1. Hf2Te3S3 (Pm): PBE+D3(BJ) lattice constant a 5.353 Å, length of lattice vector b 3.700 Å, lattice parameter c 9.619 Å, crystallographic density D_x 7.316 g/cm³, average nearest-neighbor distance ⟨d_NN⟩ 2.615 Å, cell angle beta (conventional cell) 95.08 °
2. MnCdTe₂ (#160), (112̄0) surface, slab thickness = 6.9 Å: PBE (remark: not the ground state) E_vac − E_VBM 4.7 eV
3. In4AlP4Sb (Cm): PBE lattice constant a 22.06 Å, length of lattice vector b 4.229 Å, lattice parameter c 5.991 Å, crystallographic density D_x 4.511 g/cm³, average nearest-neighbor distance ⟨d_NN⟩ 2.536 Å, cell angle beta (conventional cell) 105.4 °
4. Ti₂Zr₂CN₃ (#160), neutral Zr antisite on the Ti site (next to 3 C and 3 N), supercell size: 32 atoms: r²SCAN average DOS within approximately ±0.4 eV of the Fermi level 0.326 states/eV per atom
5. MoTa₂CN₂ (#38): r²SCAN average DOS within approximately ±0.2 eV of the Fermi level 0.166 states/eV per atom
6. zinc-blende GaN (F-43m): HSE06@PBE calculated largest spacing between adjacent energy levels near the Fermi level 2.751 eV, calculated energy separation between the highest filled and lowest empty states 2.751 eV [observed: band gap 3.3 eV (cubic)]
7. SrTe, thin (001)-oriented layer, roughly 13 Å in thickness, outermost Sr sites occupied by Ba: r²SCAN average nearest-neighbor distance ⟨d_NN⟩ 3.352 Å, thickness between the outermost atoms 10.28 Å, shortest interatomic distance between a substituted site and the remainder of the film 3.352 Å
8. PtCo₃Fe₄ (#123): optB88-vdW magnetization M 2.1 Bohr magnetons per atom
9. MgCdI4, sheet: revTPSS (remark: doubtful: it includes the strain energy of another functional's geometry) mixing enthalpy ΔH_mix with respect to CdI₂ and MgI₂ in the same 2D structure 2.144 meV per atom
10. ZnTe, (110) surface, slab thickness = 15.0 Å: PBEsol E_vac − E_VBM 5.1 eV [observed: ionisation energy 5.76 eV ((110) face)]
11. Au, substitutional Pd dopant, substitution level 1/27: LDA (remark: doubtful) average DOS within approximately ±0.4 eV of the Fermi level 0.252 states/eV per atom
12. AgSbS₃ (#12): HSE06@PBE calculated energy band gap 1.8 eV
13. MoTaGe₂Si₂, thin (100)-oriented layer, thickness ≈ 8 Å, indices referred to the ordered cell, C substituted for the outermost Ge: PBE work function φ 4.6 eV
14. AlTa₃C₂ (#194), Al-site Fe, x_Fe = 16.7%: r²SCAN average DOS within approximately ±0.4 eV of the Fermi level 0.268 states/eV per atom, spin polarization near E_F -10.09 %, net μ_spin per cell 3.727 Bohr magnetons, maximum atom-resolved spin moment 3.193 Bohr magnetons
15. Co₃Ir₂ (#71): PBE lattice constant a 2.647 Å, length of lattice vector b 3.649 Å, lattice parameter c 12.93 Å, crystallographic density D_x 14.92 g/cm³, average nearest-neighbor distance ⟨d_NN⟩ 2.471 Å, smallest interatomic separation 2.386 Å
16. ordered In₀.₈Al₀.₂P₀.₄As₀.₆ (#160), (112̄0) surface, slab thickness = 4.2 Å: r²SCAN E_vac − E_CBM 3.5 eV
17. NiPtTe₂ (#164), (101̄0) surface, slab thickness = 14.5 Å: PBE average DOS within approximately ±0.2 eV of the Fermi level 0.654 states/eV per atom
18. Ni₂PtCoSi₄ (#11), (100) surface, slab thickness = 7.7 Å: optB86b-vdW (remark: doubtful: it includes the strain energy of another functional's geometry) surface energy γ 1.9 J/m²
19. GaAlTe2 (P3m1): PBE+D3(BJ) formation energy -0.3 eV/atom
20. Mg₃CaTe₈ (#148): SevenNet-0 (machine-learned potential) isotropic shear modulus μ (Hill approximation) 6.44 GPa, Hill-averaged Young's modulus 18.23 GPa, maximum zone-centre vibrational frequency of the computational cell 198.1 1/cm, enthalpy of mixing ΔH_mix from the Pa3̄ end members MgTe₂ and CaTe₂ -0.477 meV per atom, Poisson's ratio (Hill) 0.415, aggregate compressional wave velocity V_P 2.976 km/s
21. WMoIn2As2 (C2/m): PBEsol smallest interatomic separation 2.649 Å
22. MgGeP2 (I-42d), neutral P vacancy, 32-atom cell, from the pure elements: PBE E_f 2.1 eV
23. rock-salt ScN: PBEsol Poisson's ratio (Hill) 0.191, aggregate compressional wave velocity V_P 9.982 km/s, polycrystalline transverse sound velocity 6.167 km/s, Debye temperature Θ_D from the average sound velocity 905.6 K [observed: Debye temperature 721 K]
24. BN (#187), isolated sheet, 5 monolayers: PBE E_vac − E_CBM 1.4 eV [observed: BN (cubic, F-43m): electron affinity -0.3 eV]
25. LiAl (I41/amd), Ga substituting for Li, under -0.75% of biaxial strain in the (001) plane, 1 in 16: LDA average DOS within approximately ±0.4 eV of the Fermi level 0.201 states/eV per atom
26. GaIn₂Te₃ (#164): r²SCAN lattice constant a 4.331 Å, lattice parameter c 10.60 Å
27. MoSe₂, Mo-site vanadium in a sheet, x_V = 14.3%: r²SCAN E_vac − E_CBM 5.4 eV
28. AlNb₂N₃ (#12): PET-OMat-S (machine-learned potential) atomic volume 10 Å3/atom
29. α-Ta, (110) surface, slab thickness = 21.1 Å: MS2 average DOS within approximately ±0.2 eV of the Fermi level 1.329 states/eV per atom
30. TiGeN₂O (#9): PBEsol (remark: doubtful) effective mass of electrons 2.12 m_0
31. Al₄Sr, thin (100)-oriented layer, ≈11-Å-thick layer: r2SCAN+rVV10 calculated energy band gap 0.0 eV
32. Zr₂HfCN₂ (#71): PBE lattice constant a 3.263 Å, length of lattice vector b 4.609 Å, lattice parameter c 9.814 Å, crystallographic density D_x 9.023 g/cm³, average nearest-neighbor distance ⟨d_NN⟩ 2.283 Å, smallest interatomic separation 2.274 Å